We ran DFT-HSE06 on vacancy-ordered double perovskite Cs₂PtI₆ and found that its theoretical Eg^dir is 1.231 eV. In experiments on it, the optical gap is 1.3 eV (powder, UV-vis-NIR with integrating sphere).
When InAlP₂ (indium aluminum phosphide) (P4̄m2) (+1% equibiaxial strain in (001), other strain components zero) is calculated with B3PW91, the theoretical Eg^dir is 2.661 eV. When Al0.5In0.5P (alloy, F-43m) is measured, the smallest direct gap is 2.61 eV (film, 6e+17 carriers per cm³, p-type cladding layer in laser structure, photoreflectance).
When BaHfO2S (P4/mmm) is calculated with CHGNet 0.3.0 (machine-learned potential), the stiffness matrix element C44 is 26.21 GPa, the isotropic Poisson ratio (VRH) is 0.306, the vL (polycrystal) is 4.929 km/s, the transverse acoustic velocity vT in polycrystalline form is 2.604 km/s and the elastic-constant Debye temperature TD is 328.4 K.
We ran DFT-PBEsol on MgZn₃O₄ (magnesium zinc oxide) (Pmm2) (-1% isotropic strain within the (001) plane) (remark: without LO-TO splitting) and found that its ω_max(Γ) is 556 cm⁻¹.